DFT results

| crystal | symmetry | case | method | remark | result | observed |
|---|---|---|---|---|---|---|
| TiHf2C3 | P-3m1, trigonal | - | LDA (VWN) | - | density of states within about 0.2 eV of the Fermi energy 0.152 states/eV per atom | - |
| AgMo | Cmmm, orthorhombic | +2% biaxial strain in the (100) plane, other dimensions held | DFT (PBEsol) | - | density of states within about 0.2 eV of the Fermi energy 0.753 states/eV per atom; average electron speed at the Fermi level 5.211 10⁵ m/s | - |
| Pd5Ba | P6/mmm, hexagonal | +4.5% shear strain between [11-20] and [1-100] | DFT-LDA | - | density of states within about 0.2 eV of the Fermi energy 0.887 states/eV per atom; energy difference ΔE with respect to the unstrained lattice 4.654 meV per atom; stress in shear 1.859 GPa | - |
| Co6NbW | P4/mmm, tetragonal | +2.4% biaxial strain in the (001) plane | r2SCAN meta-GGA | - | density of states within about 0.2 eV of the Fermi energy 0.906 states/eV per atom; energy difference ΔE with respect to the unstrained lattice 16.99 meV per atom; average in-plane normal stress (+ tensile, − compressive) 9.615 GPa | - |
| ordered NbS0.5SeTe0.5 | P3m1, trigonal | +0.5% biaxial strain in the (0001) plane | optB88-vdW | - | density of states within about 0.2 eV of the Fermi energy 1.030 states/eV per atom; energy difference ΔE with respect to the unstrained lattice 0.646 meV per atom; average in-plane normal stress (+ tensile, − compressive) 0.823 GPa | - |
| TiMo2S5Se | P3m1, trigonal | - | PBE+D3(BJ) | - | density of states within about 0.2 eV of the Fermi energy 0.199 states/eV per atom | - |
| Ta2Te | P4/nmm, tetragonal | - | SCAN | - | density of states within about 0.2 eV of the Fermi energy 0.709 states/eV per atom | - |
| SnTiN2 | R-3m | at 5 GPa | DFT-LDA | - | density of states within about 0.2 eV of the Fermi energy 0.175 states/eV per atom; average electron speed at the Fermi level 2.720 10⁵ m/s | - |
| ordered TiSi0.5Ge0.5 | Immm, orthorhombic | - | r²SCAN+rVV10 | - | density of states within about 0.2 eV of the Fermi energy 0.563 states/eV per atom; average electron speed at the Fermi level 3.675 10⁵ m/s | - |
| In3PdNi2 | Cmmm, orthorhombic | - | DFT (PBEsol) | - | density of states within about 0.2 eV of the Fermi energy 0.493 states/eV per atom | - |
| NbScS4 | P2/m, monoclinic | +2.25% biaxial strain in the (100) plane | DFT-LDA | - | density of states within about 0.2 eV of the Fermi energy 0.129 states/eV per atom | - |
| NiAgSrAs2 | I-4m2, tetragonal | +1% biaxial strain in the (001) plane | DFT (PBEsol) | - | density of states within about 0.2 eV of the Fermi energy 0.359 states/eV per atom; energy difference ΔE with respect to the unstrained lattice 1.015 meV per atom; average in-plane normal stress (+ tensile, − compressive) 0.944 GPa | - |
| HgLi3 | Pm-3m, cubic | on the lattice of Ag3Hg | DFT (PBE) | - | density of states within about 0.2 eV of the Fermi energy 0.374 states/eV per atom; average electron speed at the Fermi level 8.191 10⁵ m/s | - |
| Os2LuSi2 | I4/mmm, tetragonal | - | DFT (PBE) | - | density of states within about 0.2 eV of the Fermi energy 0.604 states/eV per atom; intraband plasma frequency ω_p (isotropic average) 4.692 eV; free-carrier plasma energy in the ab plane 4.417 eV; unscreened plasma frequency along c 5.199 eV; mean ρ_0 × λ over crystal directions 11.70 10⁻¹⁶ Ω m²; product of resistivity and electron mean free path in the ab plane 13.19 10⁻¹⁶ Ω m² | - |
| cubic VC | - | at 12 GPa | DFT (PBEsol) | - | density of states within about 0.2 eV of the Fermi energy 0.524 states/eV per atom; average electron speed at the Fermi level 4.944 10⁵ m/s | - |
| rock-salt ZrN | Fm-3m, cubic | +3% uniaxial strain along [111] | DFT (PBEsol) | - | density of states within about 0.2 eV of the Fermi energy 0.327 states/eV per atom; average electron speed at the Fermi level 9.968 10⁵ m/s; energy difference ΔE with respect to the unstrained lattice 10.73 meV per atom; uniaxial tensile stress (negative in compression) 9.695 GPa | - |
| MoHfN2 | P-6m2, hexagonal | - | DFT-LDA | - | density of states within about 0.2 eV of the Fermi energy 0.647 states/eV per atom | - |
| TiN | - | - | DFT-LDA | - | density of states within about 0.2 eV of the Fermi energy 0.418 states/eV per atom; average electron speed at the Fermi level 7.119 10⁵ m/s | - |
| MnCo3 | P2/m | - | DFT (PBEsol) | - | density of states within about 0.2 eV of the Fermi energy 1.223 states/eV per atom; average electron speed at the Fermi level 2.365 10⁵ m/s; spin polarization ratio near the Fermi energy -49.81 %; largest on-site spin moment 2.911 μB | Co0.75Mn0.25 (alloy, Fm-3m): ordered moment 0.6 μB (for Co, average moment) |
| NiSi2 | I4/mcm, tetragonal | - | DFT-LDA | - | density of states within about 0.2 eV of the Fermi energy 0.311 states/eV per atom | - |
| WNbTe4 | - | two-dimensional structure, +1.5% biaxial strain in its plane | BLYP | - | density of states within about 0.2 eV of the Fermi energy 0.686 states/eV per atom | - |
| ordered GeS1.5Se0.5 | P3m1, trigonal | - | vdW-DF-C09 | - | density of states within about 0.2 eV of the Fermi energy 0.159 states/eV per atom | - |
| L10 CuNi | P4/mmm, tetragonal | - | DFT-LDA | doubtful | density of states within about 0.2 eV of the Fermi energy 1.086 states/eV per atom | - |
| HgMoRb2F6 | Fm-3m, cubic | - | vdW-DF-cx | - | density of states within about 0.2 eV of the Fermi energy 0.762 states/eV per atom; spin polarization ratio near the Fermi energy 100 %; largest on-site spin moment 1.549 μB | - |
| BaSiCO | P3m1 | - | r2SCAN meta-GGA | - | density of states within about 0.2 eV of the Fermi energy 0.771 states/eV per atom; average electron speed at the Fermi level 2.445 10⁵ m/s | - |
| HfNb2O6 | P-3m1 | - | DFT (PBEsol) | doubtful | density of states within about 0.2 eV of the Fermi energy 0.248 states/eV per atom | - |
| TiSe2 | - | sheet | DFT (PBE) | - | density of states within about 0.2 eV of the Fermi energy 0.275 states/eV per atom | - |
| ordered Ni2Ge0.5Si0.5 | P-6m2, hexagonal | - | r2SCAN meta-GGA | - | density of states within about 0.2 eV of the Fermi energy 0.554 states/eV per atom | - |
| AlZnV2 | P4/mmm, tetragonal | on the lattice of Mn2ZnAl | DFT (PBEsol) | - | density of states within about 0.2 eV of the Fermi energy 0.646 states/eV per atom; average electron speed at the Fermi level 3.239 10⁵ m/s | - |
| MnTe | - | sheet, on the lattice of CuTe | DFT (PBE) | - | density of states within about 0.2 eV of the Fermi energy 0.781 states/eV per atom; spin polarization ratio near the Fermi energy 8.43 %; largest on-site spin moment 1.779 μB | - |
| NiAuSn6Bi2 | C2 | -2.25% biaxial strain in the (010) plane | DFT (PBEsol) | - | density of states within about 0.2 eV of the Fermi energy 0.446 states/eV per atom; average in-plane normal stress (+ tensile, − compressive) -2.812 GPa | - |
| CuCdZn2O4 | P3m1 | - | DFT (PBE) | - | density of states within about 0.2 eV of the Fermi energy 0.451 states/eV per atom; spin polarization ratio near the Fermi energy -50.85 %; largest on-site spin moment 0.331 μB | - |